Simulation summary

## Ta₈Hf₂Sc₅CuO₃₂ (P2), (21-2)-oriented surface
HSE06, as a correction to r2SCAN results
HSE06 ionization potential of the most stable surface: 5.67 eV
electron affinity χ calculated with HSE06: 2.86 eV

## cadmium sulphide (P4/nmm), (001)-oriented surface
HSE06, as a correction to r2SCAN+rVV10 results
HSE06 ionization potential of the most stable surface: 6.85 eV
electron affinity χ calculated with HSE06: 4.82 eV
experiment: CdS (P63mc): electron affinity 4.8 eV (single crystal, photoemission); CdS (phase not stated): ionisation energy 7.26 eV (photothreshold)

## HgCdGeS4 (I-4), (001) surface
HSE06, as a correction to r2SCAN+rVV10 results
HSE06 ionization potential of the most stable surface: 6.44 eV
electron affinity χ calculated with HSE06: 3.97 eV

## GeAsS₃Cl (P-3), (0001)-oriented surface
HSE06, as a correction to r2SCAN+rVV10 results
HSE06 ionization potential of the most stable surface: 6.82 eV
electron affinity χ calculated with HSE06: 3.42 eV

## AlCd₂LiTe₄ (I-42m), (110)-oriented surface
HSE06, as a correction to r2SCAN+rVV10 results
remark: about 0.4 eV less on a face of like energy
HSE06 ionization potential of the most stable surface: 6.05 eV
electron affinity χ calculated with HSE06: 3.58 eV

## Cd₃S₃HCl (P2₁/m), (001)-oriented surface
HSE06, as a correction to r2SCAN+rVV10 results
HSE06 ionization potential of the most stable surface: 6.73 eV
electron affinity χ calculated with HSE06: 3.96 eV

## CaCd3(OH)S3Cl (Pmc21), (010) surface
HSE06, as a correction to r2SCAN+rVV10 results
HSE06 ionization potential of the most stable surface: 7.84 eV
electron affinity χ calculated with HSE06: 5.46 eV

## K₂SeS₄ (P2₁2₁2₁), (001)-oriented surface
HSE06, as a correction to r2SCAN+rVV10 results
HSE06 ionization potential of the most stable surface: 4.78 eV
electron affinity χ calculated with HSE06: 2.32 eV

## Al₂Ga₂Zn₁₅HgS₁₆Cl₁₂ (P-4), (001)-oriented surface
HSE06, as a correction to r2SCAN+rVV10 results
HSE06 ionization potential of the most stable surface: 9.04 eV
electron affinity χ calculated with HSE06: 6.19 eV

## GaLa₂N₃ (C2/c), (010)-oriented surface
HSE06, as a correction to r2SCAN+rVV10 results
remark: about 1.5 eV more on a face of like energy
HSE06 ionization potential of the most stable surface: 2.73 eV
electron affinity χ calculated with HSE06: 0.09 eV

## Li2ZnSnS4 (Pmn21), (010) surface
HSE06, as a correction to r2SCAN+rVV10 results
HSE06 ionization potential of the most stable surface: 6.41 eV
electron affinity χ calculated with HSE06: 3.39 eV

## BaK₂O₂ (P-3m1), (0001)-oriented surface
HSE06, as a correction to r2SCAN results
HSE06 ionization potential of the most stable surface: 1.88 eV
electron affinity χ calculated with HSE06: -1.75 eV